First-principles data

Task: estimate the PBEsol result for RuZrBa<sub>2</sub>O<sub>6</sub> [Fm-3m, no. 225] (P = 1.5 GPa).
Answer: lattice constant a 8.117 angstrom, ρ<sub>calc</sub> 6.992 g/cc and avg. NN distance r<sub>NN</sub> 2.169 angstrom

Q: What does HSE06@PBE give for Sn<sub>3</sub>SiO<sub>8</sub> [P2/m, no. 10]?
A: The computed E<sub>g</sub> (direct) is 3.230 eV.

Task: estimate the rigid-ion Morse (force field) result for Ti<sub>3</sub>SrBa<sub>2</sub>O<sub>9</sub> [Amm2, no. 38] (remark: doubtful).
Answer: mean atomic volume 12.6 Å³ per atom

Q: What does SevenNet-0 (machine-learned potential) give for cubic perovskite HfSrO<sub>3</sub>?
A: The K<sub>0</sub> is 168 GPa.

Q: What does GFN1-xTB (tight binding) give for a sheet of NbWS4 (+1.6% biaxial strain in its plane) (remark: without LO-TO splitting)?
A: The highest-frequency Γ mode without LO–TO splitting is 395 cm^-1.

Q: What does rSCAN give for B2 PtHf?
A: The single-crystal elastic constant C44 is 47.17 GPa, the Voigt-Reuss-Hill Poisson ratio ν<sub>VRH</sub> is 0.414, the speed of sound (longitudinal, polycrystalline) is 3.764 km/s, the transverse wave speed c<sub>T</sub> in a polycrystalline solid is 1.445 km/s and the Debye temperature (elastic) is 185.8 K.

Q: What does PBE give for TiPbSr<sub>2</sub>O<sub>6</sub> [P4mm, no. 99] (sheared by +3% between the [110] and [001] axes)?
A: The conduction-band effective mass is 0.34 m_0.

Task: estimate the SevenNet-0 (machine-learned potential) result for ZnBa<sub>2</sub>B<sub>6</sub>O<sub>12</sub> [R-3, no. 148].
Answer: G<sub>VRH</sub> 24.18 GPa, polycrystalline Young's modulus (Hill) 63.60 GPa, single-crystal elastic constant C11 144.7 GPa, single-crystal elastic constant C12 48.61 GPa, single-crystal elastic constant C13 28.04 GPa and single-crystal elastic constant C33 64.85 GPa

Q: What does MACE-MPA-0 (machine-learned potential) give for RuZrHfN<sub>3</sub> [P-3m1, no. 164]?
A: The formation enthalpy is -0.99 eV per atom.

Task: estimate the PBEsol result for In<sub>2</sub>AsSb [C222, no. 21] (under uniaxial strain of -0.5% in the [100] direction).
Answer: mean atomic volume 24.4 Å³ per atom

Task: estimate the r2SCAN result for Re3B [Cmcm] (-1.5% biaxial strain in the (001) plane).
Answer: D(E) averaged from about 0.2 eV below to about 0.2 eV above E<sub>F</sub> 0.539 states/eV per atom and direction-averaged in-plane stress σ<sub>ip</sub> (positive for tension) -9.098 GPa

Task: estimate the PBEsol result for Pd2Au3Cu2Si3 [P2/m].
Answer: lattice constant a 5.829 angstrom, unit-cell edge length b 2.836 angstrom, lattice parameter c 9.480 angstrom, ρ<sub>calc</sub> 11.11 g/cc, avg. NN distance r<sub>NN</sub> 2.458 angstrom and cell angle beta (conventional cell) 104.5 °

Q: What does Tersoff (force field) give for 27R-SiC [R3m] (+3% biaxial strain in the (0001) plane)?
A: The E<sub>strain</sub> is 30.69 meV/atom and the direction-averaged in-plane stress σ<sub>ip</sub> (positive for tension) is 15.87 GPa.

Q: What does PET-MAD-S 1.6 (machine-learned potential) give for ZrPbO<sub>3</sub> [Amm2, no. 38] (ε<sub>biax</sub> = +1% in the (001) plane)?
A: The mean atomic volume is 14.8 Å³ per atom.
Measurements on unstrained ZrPbO3 (Amm2) find a volume of 14.36 Å³/atom (diffraction).

Task: estimate the PBE result for Pt<sub>2</sub>GeNi [Pmn2<sub>1</sub>, no. 31] (at the lattice parameters of Pt<sub>2</sub>GeSi).
Answer: D(E) averaged from about 0.2 eV below to about 0.2 eV above E<sub>F</sub> 0.872 states/eV per atom

Task: estimate the MACE-MPA-0 (machine-learned potential) result for Li4WO4 [I4/m] (remark: doubtful: it relaxed to a cell whose proportions differ from the given one's by over 8%).
Answer: K<sub>0</sub> 77 GPa

Task: estimate the r2SCAN result for Sc3V3Tl2C2 [P-4m2] (+1% biaxial strain in the (110) plane) (remark: doubtful).
Answer: E<sub>strain</sub> 2.378 meV/atom and direction-averaged in-plane stress σ<sub>ip</sub> (positive for tension) 2.450 GPa

Task: estimate the PBEsol result for Ge<sub>5</sub>HfN<sub>8</sub> [I-4, no. 82].
Answer: mean atomic volume 11.9 Å³ per atom

Q: What does HSE06 give for a two-dimensional crystal of Sn<sub>4</sub>S<sub>4</sub>Te<sub>3</sub>Se (remark: doubtful)?
A: The work function Φ is 4.80 eV.

Q: What does PBEsol give for GaP [R-3m] (+0.5% biaxial strain in the (11-20) plane)?
A: The mean atomic volume is 20.3 Å³ per atom.
As measured, unstrained GaP (F-43m) has a volume of 20.24 Å³/atom (diffraction).

Q: What does r2SCAN+rVV10 give for FeBi<sub>2</sub>ScO<sub>6</sub> [R3, no. 146] (remark: doubtful: it includes the strain energy of another functional's geometry)?
A: The formation enthalpy is -2.08 eV per atom.

Q: What does SevenNet-l3i5 (machine-learned potential) give for AlMn<sub>3</sub>C [Pm-3m, no. 221]?
A: The mean atomic volume is 11.0 Å³ per atom.

Q: What does PBE give for a sheet of GeCrTe3?
A: The E<sub>vac</sub> − E<sub>VBM</sub> is 4.85 eV.

Q: What does HSE06 give for ZnMgSiGeO<sub>6</sub> [R3, no. 146] (ε<sub>biax</sub> = +3% in the (0001) plane)?
A: The computed E<sub>g</sub> (direct) is 4.723 eV.